First-principles data

Na2TiMoO6 [P4/mmm, #123]; PBEsol; volume 11.4 Å³/atom
baddeleyite titanium dioxide; PET-OMat-S+D3(BJ) (machine-learned potential); volume 9.7 Å³/atom; vs expt.: volume = 8.68 Å³/atom (diffraction)
Pt5SSe5Te4 [P3m1, #156], -3% biaxial strain in the (0001) plane; PBE+D3(BJ); volume 20.8 Å³/atom
In2Ga3Sb5 [I-4m2], +1.6% biaxial strain in the (001) plane; vdW-DF-cx; volume 32.4 Å³/atom
ZrSi2Ge3 [I-4m2, #119]; LDA; volume 23.2 Å³/atom
rock-salt yttrium nitride [Fm-3m, #225]; PBEsol; volume 14.3 Å³/atom; vs expt.: volume = 14.50 Å³/atom (diffraction)
HfZrGe2O8 [I-4, #82]; PBE; volume 10.7 Å³/atom
Mg6Zn2BN [P4/mmm, #123]; PET-OMat-S (machine-learned potential); volume 17.3 Å³/atom
ZrTi7N4 [Amm2]; RPBE; volume 13.2 Å³/atom
AlB2-type TaB2 [P6/mmm], at 4 GPa; PBEsol; volume 8.9 Å³/atom; vs expt.: TaB2 (P6/mmm) at ambient pressure: volume = 8.81 Å³/atom (diffraction)
SrPbRu2O6 [I-42m, #121], +0.5% biaxial strain in the (110) plane; MACE-MPA-0 (machine-learned potential); volume 12.8 Å³/atom
WHfCN [P4/mmm, #123]; SevenNet-l3i5 (machine-learned potential); volume 11.4 Å³/atom
ordered Ta0.75Nb0.25C [I4/mmm, #139]; PBEsol; volume 11.0 Å³/atom
ZrNb3N4 [R-3m, #166], at 6 GPa; PBE; volume 10.9 Å³/atom
CdCuO2 [P4/mmm, #123]; LDA; volume 11.0 Å³/atom
MgTiO3 [R3m]; MACE-MPA-0 (machine-learned potential); volume 12.1 Å³/atom; vs expt.: MgTiO3 (R-3): volume = 10.25 Å³/atom (diffraction)